Calculated properties

Pd3Mo (P6_3/mmc, no. 194) by r²SCAN -> electronic DOS in a window of about ±0.4 eV centered on the Fermi energy 0.901 states/eV per atom, maximum zone-centre vibrational frequency of the computational cell 232.2 cm⁻¹
Al3Zr (R-3m, no. 166) by LDA -> atomic volume 16.4 A^3/atom; vs experimental value: Al3Zr (I4/mmm): volume 17.28 Å³/atom (diffraction)
Ag2MgGeSe4 (I-4, no. 82), -0.8% uniaxial strain along [100] by GGA-PBEsol -> strain energy 0.127 meV/atom, uniaxial tensile stress (negative in compression) -0.199 GPa
ordered Zr0.25Ti0.75 (Pm-3m, no. 221) by PET-OMAD-S (machine-learned potential) -> maximum zone-centre vibrational frequency of the computational cell 184.3 cm⁻¹, mixing energy relative to Zr and Ti in the Fm-3m structure 28.58 meV/atom
GaNaK2I4 (P2/m, no. 10) by vdW-DF3-opt1 -> E_form -1.43 eV atom⁻¹
CoFe2 (P-3m1, no. 164), -3% biaxial strain in the (0001) plane by GGA-PBEsol (remark: without LO-TO splitting) -> highest optical phonon frequency at Γ 323 cm⁻¹
NiCuAg8 (Cmmm, no. 65) by r²SCAN -> longest Cu bond length in the first coordination shell 2.856 Å
ordered Ba0.5Sr0.5SO3 (R-3, no. 148) by GGA-PBEsol (remark: doubtful: two programs disagree under PBEsol) -> hole effective mass (harmonic mean over directions) 3.370 mₑ